DFT results

hybrid DFT (HSE06) run on NaCdBr3 in R3c finished: computed energy gap = 3.35 eV
hybrid DFT (HSE06) run on ordered AgI0.75Cl0.25 in Pm-3m, cubic finished: computed energy gap = 1.32 eV
DFT (r2SCAN) run on Gd2Mo2C3 in C2/m, monoclinic finished: theoretical density = 8.51 g/cc, E_hull (compound itself excluded from the hull) = -48 meV per atom, cohesive energy E_c = 6.40 eV per atom, DOS at E_F = 0.24 per eV per atom
r2SCAN with independent particles and G0W0's gap, at 315 nm run on CrVO4-type indium phosphate finished: double refraction at 315 nm (if that is longer than the direct-gap wavelength) = 0.047, n at 315 nm (for ħω < direct E_g) = 1.71
DFT (r2SCAN) run on KTi2CO2 in P-3m1, trigonal finished: intrinsic resistivity at 300 K = 34.6 micro-ohm cm
DFT (r2SCAN) run on LaZr2Os5Ir in I4mm finished: ΔH_f = 0.18 eV per atom
r2SCAN+rVV10 run on SrAu4Zn in P-6m2, hexagonal finished: spectral width of the hyperbolic region = 0.00 eV, C* = 20, lightness L* = 85, a* value = 3, b* color value (+ yellow, − blue) = 19, lowest plasma energy E_p over electric-field directions = 4.95 eV
DFT (r2SCAN) run on BaMg3TiN4 in I41/a, tetragonal finished: volume per atom = 14.0 Å3/atom
DFT (r2SCAN) run on Pd2GaSb in Pmn21 finished: magnetic moment per atom = 0.00 μB/atom
DFT (r2SCAN) run on K4S3Cl2 in Pmn21 finished: r2SCAN high-frequency relative permittivity = 3.08
PBEsol, harmonic run on LiCa2Pd2 in Immm, orthorhombic finished: lowest Γ-point optical phonon frequency (PBEsol, negative if imaginary) = 97 1/cm, GGA-PBEsol frequency of the top Gamma-point phonon excluding the LO shift = 406 1/cm, PBEsol-calculated frequency of the lowest-lying cell-doubling phonon (negative for an unstable mode) = 58 1/cm, largest imaginary phonon frequency from PBEsol (shown as negative, 0 if none) = 0 1/cm, upper edge of the PBEsol phonon spectrum = 413 1/cm, centroid of the PBEsol phonon density of states = 167 1/cm
DFT (r2SCAN) run on Ba2ThSnO6 in R-3, rhombohedral finished: volume per atom = 16.2 Å3/atom
r2SCAN, quasi-harmonic to first order run on Ti2BN in Cmcm, orthorhombic finished: direction-averaged linear expansion coefficient α_L(300 K) computed with the r2SCAN functional = 6.1 ppm/K, r²SCAN mean coefficient of linear thermal expansion (CLTE) between 300 and 1000 K = 7.7 ppm/K, thermodynamic Gruneisen parameter γ_th at T = 300 K from the r2SCAN meta-GGA = 1.45
DFT-PBEsol run on HfW2B4 in Immm, orthorhombic finished: volume per atom = 10.0 Å3/atom
DFT (r2SCAN) run on MgGa in Cmcm, orthorhombic, element: H finished: average H binding energy at interstitial sites = -0.03 eV per atom, volume expansion upon H insertion = 26.5 %, hydrogen atoms accommodated per host formula unit = 2, energy of the H-filled structure relative to competing phases = 130 meV per atom
r2SCAN+rVV10 run on CsAgTe in P63/mmc, hexagonal finished: volume per atom = 36.6 Å3/atom
DFT-PBEsol run on Sc2IrAu in Fm-3m, cubic finished: ω_log = 8.8 meV, clean-limit London penetration depth = 40 nm, clean-limit coherence length = 3017 nm, λ⟨ω²⟩ = 81 meV²
r2SCAN+rVV10, at 0 K, by one route run on Sn2SiF8 in C2 finished: P_sp = 28.0 μC/cm2
r2SCAN+rVV10 run on TlIBr in I-4m2, tetragonal finished: width of the transparency window above the lowest plasmon = 1.00 eV, spectral width of the hyperbolic region = 3.02 eV, C* = 2, lightness L* = 70, a* value = -1, b* color value (+ yellow, − blue) = 2
r2SCAN+rVV10 run on SbTe in P-3m1, trigonal finished: volume per atom = 32.4 Å3/atom
r2SCAN+rVV10 run on epsilon-NiIn in P6/mmm finished: ΔH_f = -0.22 eV per atom [measured: formation enthalpy -47.3 kJ/mol, or -0.245 eV per atom (at 298 K)]
hybrid DFT (HSE06) run on KLa2CuTeS3 in R3m, rhombohedral finished: computed direct band gap = 2.62 eV
r2SCAN+rVV10 run on CsYTe2 in P63/mmc, hexagonal (remark: or more) finished: highest hole effective mass in any crystal direction = 50 mₑ
DFT-PBEsol run on YTh in P4/mmm, tetragonal finished: volume per atom = 30.6 Å3/atom
DFT (r2SCAN) run on KBaSb in F-43m, cubic finished: magnetic moment per atom = 0.00 μB/atom
DFT (r2SCAN) run on LiMgAuIn in F-43m finished: volume per atom = 17.8 Å3/atom
DFT-PBE run on Zr2TiSi in I-4 finished: volume per atom = 19.3 Å3/atom
hybrid DFT (HSE06) run on KSr(CO3)F (potassium strontium carbonate fluoride) in P-6m2, hexagonal finished: computed direct band gap = 5.91 eV [measured: optical gap 6.36 eV (single crystal, UV transmission cut-off wavelength)]
DFT-PBEsol run on Th2Mo2C3 in C2/m, monoclinic finished: theoretical density = 10.50 g/cc, DOS at E_F = 0.35 per eV per atom
hybrid DFT (HSE06) run on Li2HgSiTe4 in I-4 finished: computed direct band gap = 2.45 eV
hybrid DFT (HSE06) run on HfH2Br2 in P-3m1 finished: computed direct band gap = 1.80 eV
r2SCAN+rVV10 run on Rb2MgH4 in Pnma, orthorhombic finished: ΔH_f = -0.32 eV per atom